DFT results

PBEsol gives In$_2$PAs in P$\bar{4}$m2, #115 (+2.25% [001]/[100] shear strain) (remark: without LO-TO splitting) a highest optical phonon frequency at Γ of 297 cm^-1.

r2SCAN predicts that InAlB2N4 in Pm (+3% biaxial strain in the (010) plane) has a maximum distance from B to its first-shell neighbors of 1.542 Å and a lattice strain Δd/d$_0$ of the (010) planes of -0.685 %.

PBE gives PbZrO3 in P4mm a relative total energy (I4/m phase taken as zero) of -24.45 meV per atom.

GW (G₀W₀@PBE) gives rocksalt strontium monoselenide in Fm$\bar{3}$m, #225 (4 GPa) a calculated min. direct gap of 4.003 eV. Experiment gives SrSe (NaCl structure, Fm-3m) at ambient pressure a smallest direct gap of 4.47 eV (2 K, at X).

r2SCAN gives MoSiC$_2$ in P3m1, #156 (+1.5% [0001] uniaxial strain) a cell parameter a of 3.101 Å, a unit cell dimension c of 5.626 Å, a mass per unit volume of 5.246 g/cm3, a ⟨d$_{NN}$⟩ of 1.937 Å, a shortest Mo–neighbor distance in the first coordination shell of 2.027 Å and a maximum distance from Mo to its first-shell neighbors of 2.139 Å.

MACE-MPA-0 (machine-learned potential) predicts that the Cu-Al compound CuAl$_3$ in Cmmm, #65 has a formation energy from the elements of -0.04 eV/atom.

PBE predicts that NaGe$_2$N$_3$ in Cmc2$_1$, #36 has a cell parameter a of 9.961 Å, a unit-cell parameter b of 5.850 Å, a unit cell dimension c of 5.190 Å, a mass per unit volume of 4.618 g/cm3, a ⟨d$_{NN}$⟩ of 1.933 Å and a shortest Ge–neighbor distance in the first coordination shell of 1.815 Å. Measurements on it find a = 9.866, b = 5.783, c = 5.122 Å (powder, time-of-flight neutron diffraction, on the paper's own axes).

LDA predicts that B1 vanadium(IV) carbide has a formation energy from the elements of -0.56 eV/atom. In experiments on it, the formation enthalpy is -102 kJ/mol (NaCl type, 298 K).

SevenNet-0 (machine-learned potential) gives Y3AlO6 in R3 a G$_H$ of 64.85 GPa, a Young's modulus (Voigt–Reuss–Hill average) of 168.7 GPa, a C$_{11}$ of 268.8 GPa, a C$_{12}$ of 134.1 GPa, a C$_{13}$ of 87.38 GPa and a C$_{33}$ of 168.7 GPa.

PET-OMat-S (machine-learned potential) gives AuCu4Al5 in C2/m a lowest zone-center optical phonon frequency (negative if imaginary) of 73.23 cm^-1.

PBEsol gives the W-Ru-Ni compound W$_4$RuNi in R$\bar{3}$m, #166 a formation energy from the elements of 0.82 eV/atom.

optB88-vdW gives Nb$_4$CN$_3$ in Imm2, #44 a DOS within ~0.2 eV of E$_F$ of 0.382 states/eV per atom.

PW91 predicts that cadmium magnesium sulfide (CdMg$_4$S$_5$) in R3m, #160 has a m$_h$* (harmonic average over directions) of 0.634 m_0.

PBE predicts that ZrP$_2$S$_6$ in Fdd2, #43 ((100) biaxial strain, ε = +1.2%) has an effective mass of electrons of 1.55 m_0.

PBEsol predicts that cubic perovskite caesium manganese fluoride has a bulk modulus K of 70 GPa.

PBE gives magnesium cadmium selenide (MgCdSe$_2$) in R3m, #160 a mass per unit volume of 4.319 g/cm3, a ⟨d$_{NN}$⟩ of 2.618 Å, a cell parameter a of 4.316 Å, a unit cell dimension c of 21.07 Å and a mean bond length between the Se site and its 4 nearest neighbours of 2.641 Å.

r2SCAN predicts that Ag3CuNi2Sn2 in P-4m2 (remark: doubtful: it includes the strain energy of another functional's geometry) has a formation energy from the elements of 0.09 eV/atom.

r2SCAN predicts that Ni$_3$IrSiGe$_3$ in Pm, #6 has a mean bond length between the Ir site and its 10 nearest neighbours of 2.597 Å.

PBE predicts that the Lu-Co-Al compound Lu$_4$Co$_3$Al$_{16}$ in P4/mmm, #123 has a volume of 17.1 Å3/atom.

r2SCAN gives RuCuAl4 in P4/nmm (+2% biaxial strain in the (001) plane) a volume of 16.6 Å3/atom.

LAK predicts that sodium lutetium palladium oxide (NaLuPd$_6$O$_8$) in Pm$\bar{3}$, #200 has a volume of 12.5 Å3/atom.

vdW-DF-cx gives InAlTe3 in Cm a DOS within ~0.2 eV of E$_F$ of 0.272 states/eV per atom.

rSCAN gives Ac2ZnSn in Fm-3m (+1% biaxial strain in the (001) plane, other dimensions held) a calculated band gap of 0.00 eV.

B3LYP predicts that TiSiO4 in Cmmm has a calculated band gap of 2.99 eV.